DFT results

When BaMoS4 (I41/a) (-3% uniaxial strain along [001]) is calculated with TPSS, the computed energy gap is 1.2 eV.
When β-GaN is calculated with r²SCAN, the polycrystalline Poisson's ratio ν (Hill average) is 0.260, the HV (empirical estimate) is 17.15 GPa, the vL (polycrystal) is 7.588 km s⁻¹, the polycrystalline shear wave velocity is 4.319 km s⁻¹ and the Debye temperature (elastic) is 634.8 K. In the lab, it shows a Knoop hardness of 1830 kgf/mm², or 17.95 GPa (zincblende). In the lab, GaN (P63mc) shows a Poisson's ratio of 0.255 (isotropic average of measured elastic constants), a longitudinal speed of sound of 7.799 km/s (single crystal, average of measured single-crystal elastic constants) and a transverse speed of sound of 4.444 km/s (single crystal, average of measured single-crystal elastic constants). In the lab, GaN (wurtzite, P63mc) shows a Debye temperature of 600 K.
We ran r2SCAN+rVV10 on ScCl3 (R-3, #148) (+4.5% biaxial strain in the (0001) plane, other dimensions held) (remark: without LO-TO splitting) and found that its highest Γ-point phonon frequency is 334 cm-1.
We ran SCAN on NbFeBa2O6 (Fm-3m, #225) (remark: doubtful: it includes the strain energy of another functional's geometry) and found that its ΔEf is -2.9 eV/atom.
When HfZrN2 (P-6m2, #187) is calculated with TPSS, the average volume per atom is 12 Å³ per atom.
When VTi2HfO8 (P2, #3) (+1% uniaxial strain along [010]) is calculated with PBE (remark: doubtful), the D(E) averaged from about 0.4 eV below to about 0.4 eV above EF is 0.261 states/eV per atom and the near-EF spin polarization is 92.83 %.
We ran r²SCAN on Ge3Hf3N8 (Pm, #6) and found that its effective mass of electrons is 0.29 m_0.
We ran PBEsol on an isolated sheet of C (+2% biaxial strain in its plane) and found that its vacuum work function is 4.5 eV.
We ran MACE-MPA-0 (machine-learned potential) on LaYO3 (P3m1) (+2% uniaxial strain along [0001]) and found that its average volume per atom is 15 Å³ per atom.
We ran PBE on PtCd2Zn (P4/mmm) (+2% uniaxial strain along [001], other dimensions held) and found that its computed energy gap is 0.0 eV.
When 4H-Ge (P63/mmc) is calculated with GFN1-xTB (tight binding), the C44 is 27.79 GPa.
When InAuO (P4/mmm) is calculated with PBE (remark: without LO-TO splitting), the highest Γ-point phonon frequency is 241 cm-1.
When PbGe (P6_3mc, #186) (on the lattice of SnGe) is calculated with PBEsol, the D(E) averaged from about 0.2 eV below to about 0.2 eV above EF is 0.127 states/eV per atom.
We ran rev-vdW-DF2 on beta-SnSe and found that its ΔEf is -0.5 eV/atom. When SnSe (Cmcm) is measured, the formation enthalpy is -94.5 kJ/mol (β, 298 K).
We ran PBE on HfSnS4 (Cmmm) (at 1 GPa) and found that its length of lattice vector a is 8.519 Å, its unit-cell edge length b is 8.658 Å, its c-axis lattice parameter is 3.753 Å, its density is 5.104 g/cm^3, its average nearest-neighbour interatomic distance is 2.516 Å and its minimum first-shell coordination distance d_min of Sn is 2.525 Å.
We ran GFN1-xTB (tight binding) on Ge11C (P3m1, #156) (remark: without LO-TO splitting) and found that its highest Γ-point phonon frequency is 522 cm-1.